Simulation summary

CoPt4Cu3 [P1] / HSE06 / theoretical bandgap 0.00 eV
(110)-oriented MgPd2Zn surface [P4/mmm], slab thickness = 4.2 Å / vdW-DF3-opt1 / work function 4.42 eV
(101)-oriented K2OsO2Cl4 surface [I4/mmm], slab thickness = 16.3 Å / PBEsol / E_surf 0.06 J m-2
Ga3Al3P4As2 [Pm], tin dopant on an arsenic site (next to 1 Al and 3 Ga), 1 of 4 replaced / TASK (remark: doubtful) / total spin magnetic moment of the cell 0.106 μ_B / max. atomic spin moment ms 0.032 μ_B
Al4NAs3 [C2], neutral hydrogen at an interstitial site, 48 atoms/cell / HISS / DOS within ~0.4 eV of EF 0.121 states/eV per atom
Hg3Zn5S5Se3 [P3m1], bromine dopant on a selenium site (next to 4 Hg), 1 of 9 replaced / BEEF-vdW (remark: doubtful: the moment doesn't fit the electron count, so bands are partly filled on this k-mesh) / total spin magnetic moment of the cell 0.552 μ_B / max. atomic spin moment ms 0.026 μ_B
Nb2Ge [I4/mcm], titanium dopant on a niobium site, 1 of 16 replaced / PBEsol / substitution energy E_sub -0.41 eV
Na3Sn2F6Cl [R-3c], lead dopant on a tin site, 1 of 4 replaced / GW (G0W0 from r2SCAN) / theoretical maximum bandgap in the neighbourhood of the Fermi energy 5.096 eV / theoretical HOMO-LUMO gap 5.096 eV [observed: undoped Na3Sn2F6Cl (R-3c): optical gap 3.88 eV (UV-vis-NIR diffuse reflectance edge)]
(110)-oriented Ra2Si surface [Fm-3m], slab thickness = 11.4 Å / HSE06 / theoretical bandgap 0.19 eV
Ta2Ti3NbW8Cr2 [Pm] / r2SCAN / density 14.33 g/cm3 / average nearest-neighbor distance ⟨dNN⟩ 2.642 Å / lattice parameter a 7.668 Å / cell length b 4.483 Å / c lattice constant 7.781 Å / β angle of the conventional unit cell 109.7 deg
Ru2Si [Pnma] / r2SCAN+D3(BJ) / atomic volume 12.8 Å^3/atom
NiSnBi, (11-20) film, about 8 Å thick (on the ordered crystal's own axes), with Pb for the outermost Sn / HSE06 (remark: doubtful) / DOS within ~0.2 eV of EF 0.380 states/eV per atom
KN3 [R-3m], (10-10) surface, 10.7 Å film / r2SCAN / E_surf 0.34 J m-2
2H-WS2 [P63/mmc], sheet, 3 layers / r2SCAN+rVV10 / me* 0.58 m0
Mg2ScTi3S8 [R-3m], neutral Sc-on-Ti antisite, 28-atom cell / N12 / DOS within ~0.4 eV of EF 0.691 states/eV per atom
WAl5 [P6322] / LDA / DOS within ~0.4 eV of EF 0.177 states/eV per atom
(100)-oriented Ni5Ga2Sb surface [I4/mmm], slab thickness = 9.3 Å / r2SCAN / average nearest-neighbor distance ⟨dNN⟩ 2.433 Å / slab thickness between the outermost nuclei 7.956 Å / minimum atomic pair distance r_min 2.333 Å
Cu3AsS4 [P-43m], indium dopant on a copper site, 1 of 12 replaced / PBEsol / substitution energy E_sub -0.03 eV
Ba3LaSn2O9 [P-3m1], Ga substituting for Sn, 1 in 4 / MACE-MPA-0 (machine-learned potential) / substitution energy E_sub 1.54 eV
Sn4P5N3 [R3] / PBEsol / DOS within ~0.4 eV of EF 0.249 states/eV per atom / energy of mixing ΔE_mix (reference states: SnN2 and SnP2, both in space group Pa-3) 60.15 meV atom⁻¹
Sn2S3 [P21/m], isolated sheet, 1 monolayer / rVV10 / electron affinity (EA) 4.87 eV [observed: Sn2S3 (Pnma): electron affinity 3.56 eV (single crystal, 300 K, XPS and IPES)]
SnSO [Imma] / MN15 / theoretical bandgap 3.41 eV
ScZr2Zn6, slab model of the (10-10) surface, thickness ≈ 13 Å, indexed as {11-20} in the underlying hexagonal cell / HSE06 / DOS within ~0.2 eV of EF 0.696 states/eV per atom
Cu2BiO4 [C2/c], Sb substituting for Bi, 1 in 4 / r2SCAN / DOS within ~0.4 eV of EF 0.220 states/eV per atom / DOS spin polarization near EF 41.28 % / total spin magnetic moment of the cell 5.935 μ_B / max. atomic spin moment ms 0.599 μ_B